CdZnS2 (P-4m2); DFT (PBE) (remark: without LO-TO splitting); highest zone-center phonon frequency 292 cm⁻¹
WMoS2Se2 (P-6m2); DFT-LDA; theoretical band gap 0.60 eV [measured: WMoS2Se2 (alloy, P63/mmc): optical gap = 1.74 eV (nanostructure, UV-Vis absorbance)]
Hf3S8Zr (P-3m1); rVV10; density 5.361 g/cm³; mean distance to the nearest neighbour 2.574 Å; lattice constant a 3.677 Å; lattice constant c 23.37 Å; mean distance from the Zr site to its 6 nearest neighbours 2.583 Å
Ba3O9SnTi2 (Cmmm); DFT (PBEsol); density 6.521 g/cm³; mean distance to the nearest neighbour 2.145 Å; lattice constant a 5.691 Å; lattice constant b 17.07 Å; lattice constant c 4.039 Å; mean distance from the Ba site to its 12 nearest neighbours 2.849 Å